## tetragonal GeBi2Te4 (I-4m2)
PET-OMat-S (machine-learned potential) results
average volume per atom: 34.2 Å³ per atom
observed: GeBi2Te4 (R-3m): volume = 29.61 Å³/atom (diffraction)

## monoclinic Nb2MoVS8 (Pm)
DFT (PBE) results
remark: doubtful: it includes the strain energy of another functional's geometry
formation enthalpy: -0.75 eV atom⁻¹

## Ge3Si3N8 (Imm2), +2.25% uniaxial strain along [100]
PBE+D3(BJ) results
remark: doubtful
hole effective mass m_h* harmonically averaged over directions: 0.775 mₑ

## hexagonal CdIn2GeO6 (P-6m2)
MACE-MPA-0 (machine-learned potential) results
remark: without LO-TO splitting
top zone-centre optical mode: 724 cm⁻¹

## NaFeSnO4 (Pmc21)
PBE+U results
largest local spin magnetic moment μ_spin: 4.300 μB

## rhombohedral In4AlP3Sb2 (R3m)
PET-MAD-S 1.6 (machine-learned potential) results
C44: 24.42 GPa
Hill-averaged Poisson ratio: 0.299
empirically estimated Vickers hardness: 3.926 GPa
longitudinal wave velocity of the polycrystalline aggregate: 4.313 km s⁻¹
S-wave velocity of the polycrystalline material: 2.309 km s⁻¹
Θ_D (elastic): 252.8 K

## hexagonal InAlCO (P63mc)
GW (G0W0@PBE) results
calculated band gap E_g: 1.07 eV

## tetragonal PbTi2HfS6 (P4/mmm)
DFT (PBEsol) results
average volume per atom: 19.4 Å³ per atom

## orthorhombic TaNbAsP (Imm2), pressure: 2.5 GPa
DFT (PBE) results
average volume per atom: 16.6 Å³ per atom

## GeSSe, freestanding sheet
hybrid DFT (HSE06) results
remark: doubtful: the step to a band edge, which was taken from another method's bands, may not hold here
calculated smallest direct gap: 1.463 eV

## tetragonal BaYCu2O5 (P4/mmm), under biaxial strain of -1.5% in the (001) plane
DFT (r2SCAN) results
calculated band gap E_g: 0.00 eV

## trigonal Al2GaP2As (P3m1), uniaxial [11-20] strain of -1%
GFN1-xTB (tight binding) results
ΔE vs. the undeformed cell: 0.653 meV per atom
tension-positive uniaxial stress: -0.963 GPa